Computed values

HSE06+D3 run on scandium oxyiodide (C2/m), (100) in-plane biaxial strain of -1% finished: volume = 22.4 A^3/atom
GGA-PBEsol run on ordered SrSe0.25Te0.75 (Cmmm), +1.2% [100] uniaxial strain finished: volume = 34.7 A^3/atom
rev-vdW-DF2 run on NbW3S4Se4 (P-6m2), (0001) in-plane biaxial strain of -1% finished: volume = 19.2 A^3/atom
MACE-MPA-0+D3(BJ) (machine-learned potential) run on C6H6S6 (P21/c), at a pressure of 3 GPa finished: volume = 12.3 A^3/atom [expt.: C6H6S6 (P21/c) at ambient pressure: volume = 13.81 Å³/atom (293 K, diffraction)]
HSE06 run on CoSnO3 (R-3) finished: volume = 11.4 A^3/atom
r²SCAN run on Y2Mo2O7 pyrochlore, (001) in-plane biaxial strain of -1% finished: volume = 12.2 A^3/atom [expt.: unstrained Y2Mo2O7 (Fd-3m): volume = 12.17 Å³/atom (diffraction)]
SevenNet-0 (machine-learned potential) run on Au4B (R-3m) finished: volume = 17.0 A^3/atom
GGA-PBEsol run on Co7Pt (Fm-3m), +1% biaxial strain in the (001) plane finished: volume = 11.3 A^3/atom
PET-OMat-S (machine-learned potential) run on LiMgLa2Ru2Si4 (C222) finished: volume = 18.5 A^3/atom
LDA run on InGa4AlN6 (P3), -1% [0001] uniaxial strain finished: volume = 11.7 A^3/atom
MACE-MPA-0 (machine-learned potential) run on ordered Ga0.8Al0.2As (I-4) finished: volume = 23.6 A^3/atom
r²SCAN run on Pb3Ge5Se2Te6 (Cm) finished: volume = 29.8 A^3/atom
LDA run on ScAsS4 (I-4) finished: volume = 21.5 A^3/atom
r²SCAN run on Ga3B2SbN3As3 (P31m), at a pressure of 4.5 GPa finished: volume = 14.3 A^3/atom
PET-OMat-S (machine-learned potential) run on barium indate (Ima2), (001) in-plane biaxial strain of -1% finished: volume = 17.5 A^3/atom [expt.: unstrained Ba2In2O5 (Ima2): volume = 16.97 Å³/atom (diffraction)]
r²SCAN run on Fe3CoN4 (P-43m), (001) in-plane biaxial strain of +1% finished: volume = 9.4 A^3/atom
r²SCAN run on ordered Sn0.75Si0.75Ge0.5C (Cm), (001) in-plane biaxial strain of -0.8% finished: volume = 16.3 A^3/atom
vdW-DF3-opt1 run on ordered TaMoS3.5Te0.5 (P3m1) finished: volume = 19.3 A^3/atom
MACE-MPA-0 (machine-learned potential) run on ordered Cd0.8Mg0.2O (I4/m) finished: volume = 12.9 A^3/atom
r²SCAN run on MgAg2TeSe4 (Imma), (010) in-plane biaxial strain of +1% finished: volume = 22.6 A^3/atom
r²SCAN run on ordered Mg0.4Cd0.6S0.2Se0.8 (Imm2) finished: volume = 27.1 A^3/atom
LDA run on Ni5Al (P4/mmm) finished: volume = 10.5 A^3/atom
PET-OMAD-S (machine-learned potential) run on SrSe2 (C2/c) finished: volume = 27.9 A^3/atom
LDA run on Sr2MgAl3 (Cm) finished: volume = 25.2 A^3/atom [expt.: Sr2MgAl3 (P63/mmc): volume = 29.69 Å³/atom (293 K, diffraction)]